When monoclinic Rb2PbZn2S4 (C2/m, no. 12) is calculated with HSE06, the calculated direct gap E_g^dir is 2.53 eV, the calculated E_g (with SOC) is 2.07 eV and the calculated min. direct gap (incl. SOC) is 2.32 eV.
We ran HSE06 on monoclinic Cs2Ni2US4 (C2/m, no. 12) and found that its calculated direct gap E_g^dir is 0.87 eV.
When tetragonal K2HgGeO4 (I-4, no. 82) is calculated with r2SCAN, the calculated direct gap E_g^dir is 2.03 eV and the calculated E_g (with SOC) is 1.88 eV.
When monoclinic Sr2(SeO4)F2 (C2/c, no. 15) is calculated with HSE06, the calculated direct gap E_g^dir is 6.48 eV and the calculated E_g (with SOC) is 6.17 eV.
We ran HSE06 on monoclinic Ag3ZnF6 (P21/c, no. 14) and found that its calculated direct gap E_g^dir is 1.65 eV.
We ran GW (G0W0@r²SCAN) on beta-zinc diphosphide (P21/c, no. 14) and found that its calculated direct gap E_g^dir is 1.57 eV, its renormalisation factor Z at the valence-band maximum is 0.77, its Z_CBM is 0.78, its calculated E_g (with SOC) is 1.57 eV and its calculated min. direct gap (incl. SOC) is 1.57 eV. Measurements on it find a band gap of 1.6 eV (a direct gap, at an unstated temperature, from exciton absorption spectra) and a band gap of 1.6 eV (beta, monoclinic, exciton optical spectroscopy).
When cubic TiCrFeGa (F-43m, no. 216) is calculated with HSE06, the calculated direct gap E_g^dir is 1.92 eV.
When triclinic C12H19N5O2 (P-1, no. 2) is calculated with r²SCAN+rVV10, the calculated direct gap E_g^dir is 2.71 eV.
We ran r²SCAN+rVV10 on AgIrTe2 (R-3m) and found that its calculated direct gap E_g^dir is 1.13 eV and its calculated E_g (with SOC) is 0.00 eV.
We ran HSE06 on monoclinic trititanium pentoxide (P2/c, no. 13) and found that its calculated direct gap E_g^dir is 1.75 eV. Experiment gives Ti3O5 (C2/m) a band gap of 0.3 eV (single crystal, 295 K, onset of optical conductivity from polarized reflectivity).
When Rb3TiSe3 (C2/m) is calculated with HSE06, the calculated direct gap E_g^dir is 1.98 eV.
We ran HSE06 on tetragonal silver cadmium iodide (I-42m, no. 121) and found that its calculated direct gap E_g^dir is 2.82 eV, its calculated E_g (with SOC) is 2.52 eV and its calculated min. direct gap (incl. SOC) is 2.52 eV.
We ran r2SCAN on orthorhombic Ge3O4 (Pbam, no. 55) and found that its calculated direct gap E_g^dir is 1.91 eV.
When monoclinic C12H15NO5S (P21, no. 4) is calculated with HSE06, the calculated direct gap E_g^dir is 5.44 eV and the calculated E_g (with SOC) is 5.44 eV.
We ran HSE06 on orthorhombic Ba2MnSe3 (Cmcm, no. 63) and found that its calculated direct gap E_g^dir is 2.51 eV.
When orthorhombic platinum tetrafluoride (Cmce, no. 64) is calculated with HSE06, the calculated direct gap E_g^dir is 1.94 eV, the calculated E_g (with SOC) is 2.05 eV and the calculated min. direct gap (incl. SOC) is 2.10 eV.
When monoclinic Ce(SO4)(OH) (P21/c, no. 14) is calculated with HSE06, the calculated direct gap E_g^dir is 4.63 eV.
We ran HSE06 on tetragonal LiGeBS4 (I-4, no. 82) and found that its calculated direct gap E_g^dir is 4.09 eV and its calculated E_g (with SOC) is 3.67 eV.
We ran r²SCAN+rVV10 on CsCuZnS2 (Cmme) and found that its calculated direct gap E_g^dir is 2.27 eV.
When cubic Fr2TlRhF6 (Fm-3m, no. 225) is calculated with r2SCAN, the calculated direct gap E_g^dir is 2.53 eV, the calculated E_g (with SOC) is 2.28 eV and the calculated min. direct gap (incl. SOC) is 2.30 eV.
We ran HSE06 on monoclinic nickel phosphate (P21/c, no. 14) and found that its calculated direct gap E_g^dir is 4.71 eV.
We ran HSE06 on rhombohedral La3ScO6 (R-3, no. 148) and found that its calculated direct gap E_g^dir is 5.64 eV and its calculated E_g (with SOC) is 5.63 eV.
We ran HSE06 on orthorhombic Li2InAsS4 (Imma, no. 74) and found that its calculated direct gap E_g^dir is 2.59 eV and its calculated E_g (with SOC) is 1.86 eV.
We ran HSE06 on tetragonal CsCoF4 (I4/mcm, no. 140) and found that its calculated direct gap E_g^dir is 4.24 eV.
We ran HSE06 on monoclinic Rb2HfBr4F2 (C2/m, no. 12) and found that its calculated direct gap E_g^dir is 4.55 eV, its calculated E_g (with SOC) is 4.41 eV and its calculated min. direct gap (incl. SOC) is 4.53 eV.
When monoclinic Ca7V3N9 (P21/m, no. 11) is calculated with HSE06, the calculated direct gap E_g^dir is 1.23 eV and the calculated E_g (with SOC) is 1.23 eV.
We ran HSE06 on orthorhombic PbTm2S4 (Pnma, no. 62) (remark: 4f levels left out) and found that its calculated direct gap E_g^dir is 3.21 eV.
When orthorhombic Sm3GaO6 (Cmc21, no. 36) is calculated with HSE06 (remark: 4f levels left out), the calculated direct gap E_g^dir is 5.47 eV.
When CdH2I2 (I4/mcm) is calculated with r²SCAN+rVV10, the calculated direct gap E_g^dir is 3.34 eV and the calculated E_g (with SOC) is 3.08 eV.
We ran HSE06 on orthorhombic SrNb6O16 (Amm2, no. 38) and found that its calculated direct gap E_g^dir is 3.79 eV and its calculated E_g (with SOC) is 3.13 eV.
We ran HSE06 on orthorhombic Rb2PbSnO4 (Pmn21, no. 31) and found that its calculated direct gap E_g^dir is 3.70 eV, its calculated E_g (with SOC) is 3.53 eV and its calculated min. direct gap (incl. SOC) is 3.53 eV.
When monoclinic Ni(NH3)2C2O4 (C2/c, no. 15) is calculated with HSE06, the calculated direct gap E_g^dir is 4.45 eV.